Crystal & Symmetry & experiment & Functional & Cell volume per atom [Å3/atom] \\
\hline
orthorhombic AgCdSb$_2$O$_7$ & Imma & - & r2SCAN meta-GGA & 12.3 \\
tetragonal CoGaGe & P4/nmm & - & r2SCAN meta-GGA & 14.2 \\
cubic Lu$_4$Pd$_3$ & I-43d & - & r2SCAN meta-GGA & 22.2 \\
tetragonal Ti$_4$Ni$_2$Cu$_2$Hg$_3$ & I4/mmm & - & r2SCAN meta-GGA & 15.7 \\
orthorhombic Mg$_2$(PO$_4$)(OH) & Pnma & - & r2SCAN meta-GGA & 10.4 \\
orthorhombic YTeSe$_4$ & Cmc2$_1$ & - & optB86b-vdW & 29.3 \\
monoclinic CsCu$_3$O$_2$ & P2$_1$/m & CsCu3O2 (P-3m1): volume 21.65 Å³/atom (diffraction) & r²SCAN+rVV10 & 21.1 \\
NaMgCl3 & R-3 & - & r2SCAN meta-GGA & 22.6 \\
rhombohedral La$_3$Fe$_2$H$_{15}$ & R3m & - & r2SCAN meta-GGA & 9.5 \\
cubic BiRhTe & P2$_1$3 & - & r²SCAN+rVV10 & 23.3 \\
lanarkite-type Pb$_2$MoO$_5$ & - & volume 17.19 Å³/atom (293 K, diffraction) & r2SCAN meta-GGA & 17.5 \\
cubic La$_3$InCl$_3$ & Pm-3m & - & r²SCAN+rVV10 & 32.3 \\